RhTiV (space group P2/c)
functional: HSE06
atomic volume: 14.3 Å^3/atom

caesium hexafluoroosmate(V) (space group R-3m), uniaxially strained by +0.5% along [1-100]
functional: r2SCAN
atomic volume: 18.4 Å^3/atom

GeO4Zn3 (space group P1)
functional: r2SCAN
atomic volume: 14.0 Å^3/atom

CoRu7 (space group Fm-3m)
functional: r2SCAN
atomic volume: 13.2 Å^3/atom

CNNbTa (space group Cm)
functional: PBEsol
atomic volume: 10.8 Å^3/atom

Hf2SSe5Sn (space group P3m1), +1% equibiaxial strain in (0001)
functional: r²SCAN+D3(BJ)
atomic volume: 25.4 Å^3/atom

AlCo3Ti2 (space group R-3m)
functional: PBEsol
atomic volume: 12.4 Å^3/atom

InGaBi2 (space group P3m1)
functional: optB88-vdW
atomic volume: 37.0 Å^3/atom

orthorhombic tridymite (silicon(IV) oxide) (space group C2221), +0.8% equibiaxial strain in (010)
functional: TM
atomic volume: 14.4 Å^3/atom
expt.: unstrained SiO2 (C2221): volume = 15.08 Å³/atom (diffraction)

Be2CdHgMg4Se8 (space group Pm)
functional: PBEsol
atomic volume: 24.3 Å^3/atom

SbSc2Se (space group R-3m), -1.2% equibiaxial strain in (11-20)
functional: PBEsol
atomic volume: 21.6 Å^3/atom

Hf2PtS2Se4 (space group Cm), uniaxially strained by +2% along [001]
functional: rev-vdW-DF2
atomic volume: 23.2 Å^3/atom